With rev-vdW-DF2, we obtain for SiCO4 in Cc (remark: doubtful: it includes the strain energy of another functional's geometry) a heat of formation of -1.86 eV per atom.

With GGA-PBEsol, we obtain for La2PtAuAl6 in Cm a heat of formation of -0.76 eV per atom.

Experimentally, VPt2 (Immm) has a formation enthalpy of -111.6 kJ/mol (direct synthesis calorimetry at 1473 K). With PET-OMat-S (machine-learned potential), we obtain for MoPt2-type VPt2 a heat of formation of -0.56 eV per atom.

With PET-OMAD-S (machine-learned potential), we obtain for MgAu2TiGe2 in R3m a heat of formation of -0.35 eV per atom.

Calculations on Te2MoO9 in P-3m1 with GGA-PBE (remark: doubtful: it includes the strain energy of another functional's geometry) yield a heat of formation of -0.81 eV per atom.

In experiments on RuSi (phase not stated), the formation enthalpy is -84.098 kJ/mol. Calculations on CsCl-type RuSi in Pm-3m with GGA-PBEsol (remark: doubtful: it includes the strain energy of another functional's geometry) yield a heat of formation of -0.71 eV per atom.

Calculations on Zr3Ti3NiAl2 in Amm2 with DFT-LDA yield a heat of formation of -0.29 eV per atom.

Calculations on Cd3Mg2ZnTe6 in P31m with DFT-LDA (remark: doubtful: it includes the strain energy of another functional's geometry) yield a heat of formation of -0.50 eV per atom.

With r²SCAN, we obtain for a 2D sheet of TiSn2S6 in C2/m (1 monolayer) (remark: doubtful: it includes the strain energy of another functional's geometry) a heat of formation of -0.77 eV per atom.

Calculations on YSc2InN4 in P2/m with r²SCAN yield a heat of formation of -1.56 eV per atom.

With PBE+D3(BJ), we obtain for Sb2InGaSe4Te2 in Cm a heat of formation of -0.29 eV per atom.

Calculations on MgZnSiO4 in Imma with PBE+D3(BJ) (remark: doubtful: it includes the strain energy of another functional's geometry) yield a heat of formation of -2.43 eV per atom.

With MACE-MPA-0 (machine-learned potential), we obtain for Ga3Sc2AlP6 in P31m a heat of formation of -0.59 eV per atom.

With r²SCAN, we obtain for InGaS2 in R3m (remark: doubtful: it includes the strain energy of another functional's geometry) a heat of formation of -0.70 eV per atom.

Calculations on CdIn2Se2S2 in C2 with rSCAN (remark: doubtful: it includes the strain energy of another functional's geometry) yield a heat of formation of -0.74 eV per atom.

With GGA-PBE, we obtain for Hf2ZrTiO8 in Pmm2 a heat of formation of -3.32 eV per atom.

With PBE+D3(BJ), we obtain for Sb2SeTe2 in R3m a heat of formation of -0.16 eV per atom.

With MACE-MPA-0 (machine-learned potential), we obtain for ZrSnO4 in I41/a a heat of formation of -2.60 eV per atom.

Calculations on LaYCo4Au4As4 in Pm with PET-OMat-S (machine-learned potential) yield a heat of formation of -0.33 eV per atom.

Calculations on a 2D sheet of Fe2SeS with WC (remark: doubtful) yield a heat of formation of -0.43 eV per atom.

With GGA-PBEsol, we obtain for Y2ScSb3 in Immm (remark: doubtful: it includes the strain energy of another functional's geometry) a heat of formation of -1.11 eV per atom.

Calculations on KNa3Ba2Sn2O8 in P1 with PBE+D3(BJ) yield a heat of formation of -1.93 eV per atom.

With optB88-vdW, we obtain for TlBiSeTe in R3m (remark: doubtful: it includes the strain energy of another functional's geometry) a heat of formation of -0.36 eV per atom.

With GGA-PBE, we obtain for ZrTiNbN3 in Imm2 (remark: doubtful: it includes the strain energy of another functional's geometry) a heat of formation of -1.43 eV per atom.

With PBEsol+D3, we obtain for Ga2TeSe in P-6m2 a heat of formation of -0.42 eV per atom.

With AM05, we obtain for Sn2PbGe8Si3 in Cm (remark: doubtful: it includes the strain energy of another functional's geometry) a heat of formation of 0.11 eV per atom.

With optB88-vdW, we obtain for GaAl3N4 in Pm (remark: doubtful: it includes the strain energy of another functional's geometry) a heat of formation of -1.42 eV per atom.

With GGA-PBE, we obtain for Si8Ge7C in Pm a heat of formation of 0.15 eV per atom.

Calculations on Ca4SnPbO8 in P2/m with MACE-MPA-0 (machine-learned potential) yield a heat of formation of -2.47 eV per atom.

Calculations on In2SeS in P3m1 with r²SCAN+D3(BJ)-ATM yield a heat of formation of -0.70 eV per atom.

With DFT-LDA, we obtain for In4Ga2P3Sb3 in C2 a heat of formation of -0.17 eV per atom.

With r²SCAN, we obtain for Ge2Sc2Te5 in Cm (remark: doubtful: it includes the strain energy of another functional's geometry) a heat of formation of -0.77 eV per atom.